Computed values

r2SCAN+D3(BJ) predicts that Zr2SeTe3 (Pm) has a lattice constant a of 6.656 Å, a lattice constant b of 3.932 Å, a lattice constant c of 6.809 Å, a density of 6.004 g/cm³, a mean distance to the nearest neighbour of 2.794 Å and a β of the conventional cell of 90.31 °.
HSEsol gives a (001) surface slab of Mn1 Si2 (~15 Å thick) (remark: doubtful) a work function of 4.66 eV.
WC predicts that Al1 Au1 S2(112̄0) (R3̄m) (12.3 Å thick) has an electron affinity of 4.19 eV.
DFT-HSE06 gives substitutional Pb on the In site (PbIn) (site 5 of 6) in Au5 In6 Sb4 (P1) (on 1 of 12 sublattice sites) a density of states within about 0.4 eV of the Fermi level of 0.319 states/eV per atom.
DFT-HSE06 gives substitutional Sb on the Te site (SbTe) in Cd1 Cu2 S2 Si1 Te2 (Fmm2) (on 1 of 8 sublattice sites) a calculated widest gap near the Fermi level of 0.619 eV and a calculated gap between filled and empty levels of 0.000 eV.
DFT-r2SCAN predicts that Si2GeO6 (C222) (remark: doubtful: the cell and its end members may not have kept one structure) has an energy of mixing from SiO2 and GeO2 in the P6222 structure of 3.657 meV/atom.
MACE-MPA-0 (machine-learned potential) gives substitutional Al on the B site (AlB) (6-fold site) in B8 Nb7 Ru6 (P6/m) (on 1 of 16 sublattice sites) a substitution energy of 1.13 eV.
DFT-HSE06 gives Co1 Hf1 Si2 (Cmcm) a calculated band gap of 0.00 eV.
vdW-DF2 gives Al1 Co1 Cu2 (R3m) a density of states within about 0.2 eV of the Fermi level of 0.663 states/eV per atom, a mean Fermi velocity of 3.284 10⁵ m/s, a spin polarisation near the Fermi level of -38.18 % and a largest spin moment on one atom of 0.868 μB.
r2SCAN+rVV10 predicts that a neutral O vacancy defect (VO) in As2 Ba2 Mn2 O1 (C2/m) (periodic cell with 28 atoms) has a net spin moment of the cell of 0.000 μB and a largest spin moment on one atom of 4.289 μB.
DFT-r2SCAN predicts that Mg3ScNi4 (P4/mmm) has an energy of formation of -0.19 eV/atom.
DFT-PBEsol gives Se1 Ti1 (P6̄m2) a volume of 16.5 Å³/atom. Experiment gives Se1 Ti1 (P63/mmc) a volume of 17.06 Å³/atom (diffraction).
DFT-r2SCAN predicts that the (110) surface of NiAu4 (I4/m) (13.4 Å film) has a density of states within about 0.2 eV of the Fermi level of 0.505 states/eV per atom.
r2SCAN+rVV10 predicts that substitutional Cl on the F site (ClF) (next to 1 Co) in Bi1 Co2 F9 (P321) (on 1 of 27 sublattice sites) (remark: not the ground state) has a net spin moment of the cell of 24 μB and a largest spin moment on one atom of 3.190 μB.
DFT-PBEsol gives a (010) film of CaPtGa2 (about 10 Å thick, with Ba for the outermost Ca) a work function of 1.83 eV.
DFT-PBEsol predicts that D0a MoNi₃ has a density of states within about 0.2 eV of the Fermi level of 0.798 states/eV per atom.
DFT-PBEsol predicts that Ca1 O1 Pb1 Po1 (P4/nmm) has a volume of 25.7 Å³/atom.
PBE0@PBE predicts that Cs2 F6 Pt1(110) (Fm3̄m) (9.5 Å thick) has an ionization energy of 8.51 eV.
r2SCAN+D3(BJ)-ATM gives F1 La1 O3 Se1 (P2₁/m) a volume of 19.1 Å³/atom.
DFT-r2SCAN predicts that a (100) surface slab of In1 Pd2 Sn1 Sr1 (slab thickness of about 9 Å, indexed in the ordered cell, Sn atoms nearest the surface replaced with Ge) has a work function of 3.69 eV.
DFT-r2SCAN predicts that Ag4Hg2SeSI4 (Cm) has a mean distance from S to its 4 nearest neighbours of 2.483 Å and a mean distance from Se to its 4 nearest neighbours of 2.595 Å.
BEEF-vdW gives In2Ga2Te3S3 (Cm) (remark: doubtful: the gap is so narrow that the bands may be inverted) a mean electron mass of 0.14 m_e.
DFT-PBEsol gives the (11-20) surface of MgBeSe2 (P3m1) (9.7 Å film) an electron affinity of 2.91 eV.
optB86b-vdW predicts that Sb substituting for Si in Cu2ZnSiSe4 (Pmn21) (1 in 4) (remark: doubtful: the moment doesn't fit the electron count, so bands are partly filled on this k-mesh) has a net spin moment of the cell of 0.591 μB and a largest spin moment on one atom of 0.068 μB.
GAM predicts that ordered Cd₀.₂₅Zn₀.₇₅S(010) (Cm) (9.6 Å thick) has a calculated band gap of 2.61 eV. Measurements on Cd0.25Zn0.75S (alloy, P63mc) find a band gap of 3.2 eV (film, optical absorption).
PET-OMat-S (machine-learned potential) gives the (110) surface of Pt4Ag (C2/m) (7.8 Å film) a surface energy of 1.71 J/m2.
DFT-PBEsol predicts that Ir3 Rh1 Ru2 Zr2 (Fmmm) has a volume of 15.1 Å³/atom.
DFT-PBEsol predicts that a (001) surface slab of Cu1 Li2 Sn2 (~10 Å thick) has a density of states within about 0.2 eV of the Fermi level of 0.512 states/eV per atom.
DFT-PBEsol predicts that Ga3 Nb1 Ti4 (I4/mcm) has a density of states within about 0.4 eV of the Fermi level of 1.014 states/eV per atom, a spin polarisation near the Fermi level of -3.53 %, a shear modulus (Hill average) of 69.44 GPa, a Young's modulus (Hill average) of 178.4 GPa, an elastic constant C11 of 266.8 GPa and an elastic constant C12 of 85.30 GPa.
DFT-r2SCAN gives Ni substituting for Si in Zn2SiO4-V (Imma) (1 in 4) a largest spin moment on one atom of 1.956 μB.
r2SCAN+SOC predicts that a neutral Hf vacancy in HfIr4Al3 (P4/mmm) (32-atom cell, from the pure elements) (remark: doubtful: it includes the strain energy of another functional's geometry) has a defect formation energy of 3.75 eV.
HISS predicts that the (11-20) surface of SrHOBr (P63mc) (4.1 Å film) has an electron affinity of 1.68 eV.